DFT results

1. RbMgRhCl6 (space group #149): r²SCAN volume per atom 28.3 Å^3/atom
2. SnCu (space group #166): PBEsol volume per atom 18.2 Å^3/atom; vs experiment: SnCu (P63/mmc): volume 19.33 Å³/atom (diffraction)
3. Y3Co2Zn (space group #123): PBEsol volume per atom 19.2 Å^3/atom
4. TiVN (space group P4/nmm): r²SCAN volume per atom 11.0 Å^3/atom
5. MgHg3ZnTe5 (space group R3m), +2.4% uniaxial strain along [11-20]: HISS volume per atom 33.4 Å^3/atom
6. scandium pyrosilicate (space group #14): PBEsol volume per atom 11.3 Å^3/atom; vs experiment: Sc2Si2O7 (C2/m): volume 11.47 Å³/atom (diffraction)
7. Li2ZnBr2Cl2 (space group #35): SG4 volume per atom 25.1 Å^3/atom
8. Cu2ZrAs2 (space group #164): PET-OMAD-S (machine-learned potential) volume per atom 16.7 Å^3/atom
9. MgCd3Se2S2 (space group #35): WC volume per atom 26.2 Å^3/atom
10. NiCu2Pt (space group P4/mmm): r²SCAN volume per atom 12.3 Å^3/atom
11. Zn2CdAl2 (space group #139): vdW-DF-cx volume per atom 18.0 Å^3/atom
12. niobium diboride (space group #194): HSE06 volume per atom 9.7 Å^3/atom